hcp cadmium metal (under 2 GPa) was studied in PET-OMat-S (machine-learned potential) (remark: without LO-TO splitting), where its top optical phonon equals 129 cm⁻¹. Within PBEsol, Co2 Sc1 Si2 in I4/mmm (remark: without LO-TO splitting) is found to have a top optical phonon of 490 cm⁻¹. Ba2CuO2Cl in R-3m (+0.5% uniaxial strain along [0001]) was studied in PBEsol (remark: without LO-TO splitting), where its top optical phonon equals 644 cm⁻¹. Within PBEsol, PbSb2O6-type CaSb2O6 in P-31m (remark: without LO-TO splitting) is found to have a top optical phonon of 648 cm⁻¹. When unstrained BAs (zinc blende, F-43m) is measured, the highest zone-centre phonon is 698 cm⁻¹ (single crystal, 294 K, Raman spectroscopy). zinc-blende boron arsenide (+2.4% axial strain in the [111] direction) was studied in PBEsol (remark: without LO-TO splitting), where its top optical phonon equals 686 cm⁻¹. hexagonal nickel(II) selenide in P6_3/mmc was studied in SevenNet-l3i5 (machine-learned potential) (remark: without LO-TO splitting), where its top optical phonon equals 256 cm⁻¹. Experiment gives CaSe (Fm-3m) a highest zone-centre phonon of 168 cm⁻¹ (single crystal, infrared reflection). rock-salt calcium selenide in Fm-3m was studied in PBE (remark: without LO-TO splitting), where its top optical phonon equals 172 cm⁻¹. Within PBEsol, TlSe-type thallium indium ditelluride (remark: without LO-TO splitting) is found to have a top optical phonon of 183 cm⁻¹.